Simulation summary

We ran SCAN on the copper manganese oxide CuMnO₂ (P-1) (+2% equibiaxial strain in (001), other strain components zero) and found that its largest spin moment on one atom is 3.696 μB. Experiment gives unstrained CuMnO2 (triclinic, magnetically ordered, P-1) an ordered moment of 3.05 μB (powder, for Mn, earlier neutron diffraction).

When BaYFeNiO₅ (P4mm) is calculated with N12-SX (remark: doubtful), the largest spin moment on one atom is 3.975 μB.

We ran LDA on a sheet of PuBr3 and found that its largest spin moment on one atom is 4.844 μB.

We ran HSE06 on the barium praseodymium ruthenium oxide Ba₂PrRuO₆ (P4/mmm) (P4/mmm chemical order, 67% hetero-pairs) and found that its largest spin moment on one atom is 1.530 μB. In the lab, Ba2PrRuO6 (P21/c) shows an ordered moment of 2.2 μB (for Pr, give or take 0.1, at 7 K, by neutron diffraction).

We ran LDA+U on Co₂PdSiO₄ (Fmm2) (+3% equibiaxial strain in (001), other strain components zero) and found that its largest spin moment on one atom is 2.625 μB.

When the manganese titanium chloride MnTiCl₆ (R-3) (sheared by +1.12% between the [11-20] and [0001] axes) is calculated with DD-RSH-CAM, the largest spin moment on one atom is 4.670 μB.

We ran PBEsol on CdMnSe2 (Cm) (+1.6% biaxial strain in the (001) plane, other dimensions held) and found that its largest spin moment on one atom is 4.184 μB, its energy relative to the unstrained cell is 4.558 meV/atom and its mean in-plane stress, positive in tension is 1.768 GPa.

When the sodium ruthenium bromide Na₂RuBr₆ (R-3) (lattice parameters set to Ag₂RuBr₆ values) is calculated with HSE06, the largest spin moment on one atom is 1.666 μB.

When the tin vanadium fluoride SnVF₅ (Immm) (opposite spins on successive (001) layers) is calculated with HSE06, the largest spin moment on one atom is 1.634 μB.

When α-O (C2/m) (started as C2/m) is calculated with r²SCAN, the largest spin moment on one atom is 0.829 μB.

We ran r²SCAN on Mg2CdCo4O7 (R3m) and found that its largest spin moment on one atom is 2.630 μB.

When Cs₂ReCl₆ (cesium hexachlororhenate) (Fm-3m) is calculated with PBEsol, the largest spin moment on one atom is 2.286 μB and the median energy of the optical transitions is 8.340 eV.

We ran r²SCAN on the lead molybdenum fluoride PbMoF₆ (P312) (uniaxial strain ∥ [0001]: +1.5%) and found that its largest spin moment on one atom is 1.715 μB, its energy relative to the unstrained cell is 0.444 meV/atom and its uniaxial stress, positive in tension is 0.439 GPa.

When the copper zinc oxide Cu₂ZnO₄ (Fd-3m) is calculated with AM05+U+SOC, the largest spin moment on one atom is 0.914 μB and the largest orbital moment on one atom, in size is 0.083 μB.

We ran r²SCAN on the sodium lithium chromium oxide NaLi₂CrO₄ (I-42m) and found that its largest spin moment on one atom is 0.973 μB.

When tetragonal strontium nickel tungstate (uniaxial strain ∥ [001]: -1%) is calculated with PBEsol, the largest spin moment on one atom is 1.565 μB, the energy relative to the unstrained cell is 0.762 meV/atom and the uniaxial stress, positive in tension is -1.881 GPa. Experiment gives Sr2NiWO6 (I4/m) an ordered moment of 1.9 μB (for Ni, give or take 0.2, at 1.5 K, by neutron diffraction, on a powder).

When RbNa2MnO4 (I-4) (on the lattice of RbNa2ReO4) is calculated with LDA+U, the largest spin moment on one atom is 1.830 μB.

When the potassium samarium oxide KSmO₂ (R-3m) (uniaxial strain ∥ [11-20]: +0.75%) is calculated with r²SCAN, the largest spin moment on one atom is 4.868 μB.

We ran r²SCAN on Cs₂MnF₄ (cesium tetrafluoromanganate(II)) (I4/mmm) and found that its largest spin moment on one atom is 4.616 μB.

When CoNi3Se4 (P-43m) (-1.5% biaxial strain in the (110) plane, other dimensions held) is calculated with HSE06 (remark: doubtful), the largest spin moment on one atom is 2.154 μB.

When Pu₂O₂S (plutonium(III) oxysulfide) (P-3m1) is calculated with optB88-vdW+U, the largest spin moment on one atom is 5.065 μB.

We ran r²SCAN on Mg₆RuS₆O₂ (I4/mmm) (remark: doubtful: differences from other cells or methods may come from unequal k-meshes, smearings or other settings) and found that its largest spin moment on one atom is 1.300 μB.

When CrAs₂ (chromium diarsenide) (Pnn2) (P = 5 GPa) is calculated with PBEsol, the largest spin moment on one atom is 1.939 μB.

When Rb₂PuO₂Cl₄ (C2/m) ((001) in-plane biaxial strain of +2.4%) is calculated with PBEsol+U, the largest spin moment on one atom is 2.356 μB.

We ran PBEsol+SOC on trirutile nickel tantalate and found that its largest spin moment on one atom is 1.542 μB and its largest orbital moment on one atom, in size is 0.150 μB. As measured, NiTa2O6 (P42/mnm) has an ordered moment of 1.6 μB (for Ni, 1.5 K, neutron powder diffraction).

We ran vdW-DF-C09 on BaRhSbO6 (P-31c) (on the lattice of BaRhBiO6) and found that its largest spin moment on one atom is 0.971 μB.

When the barium vanadium oxide Ba₂VO₃ (C2/m) (lattice parameters set to Sr₂VO₃ values) is calculated with AM05, the largest spin moment on one atom is 2.061 μB.

We ran HSE06 on Ta2MnSe4 (C2/m) (spins up-up-down) and found that its largest spin moment on one atom is 4.355 μB.

When AmS2 (P21/m) is calculated with PBEsol (remark: not the ground state; doubtful), the largest spin moment on one atom is 5.728 μB.

We ran HSE06 on paramontroseite vanadium dioxide (uniaxial strain ∥ [001]: -2%) and found that its largest spin moment on one atom is 0.815 μB.

We ran HSE06 on MnS (manganese(II) sulfide) (I-4m2) and found that its largest spin moment on one atom is 4.444 μB. In experiments on MnS (Fm-3m), the ordered moment is 4.54 μB (powder, for Mn, 4.2 K, neutron diffraction).

We ran HSE06 on the barium iridium oxide Ba₃IrO₆ (C2/m) (+2.4% equibiaxial strain in (010), other strain components zero) (remark: doubtful: two programs disagree under PBEsol) and found that its largest spin moment on one atom is 1.725 μB and its energy relative to the unstrained cell is 11.18 meV/atom.